crystal	symmetry	case	theory	calculated smallest direct gap [eV]	measured
cubic potassium tantalate	-	+2.4% uniaxial strain along [001]	PBEsol	2.680	unstrained KTaO3 (Pm-3m): smallest direct gap = 4.35 eV (single crystal, spectroscopic ellipsometry)
Mg2Zn2S3Se	Pm	+1.6% uniaxial strain along [010]	HSE06	3.428	-
Al5PAsSb3	Imm2	at 1 GPa	DSH	1.731	-
monoclinic Al₄N₃P	Pm	-	LAK	1.409	-
MgGeN2	I-42d	-	DD-PBE0	4.213	MgGeN2 (Pna21): band gap = 4.28 eV (film, optical transmittance)
CdHg3O4	Pm	-	optB86b-vdW	0.949	-
stannite-type CZTSe	-	-1% biaxial strain in the (110) plane	HSE06	0.611	unstrained Cu2ZnSnSe4 (I-4): band gap = 1.05 eV (single crystal, electrolyte electroreflectance)
Ga5AlP2Sb4	P3m1	-	r²SCAN50	2.334	-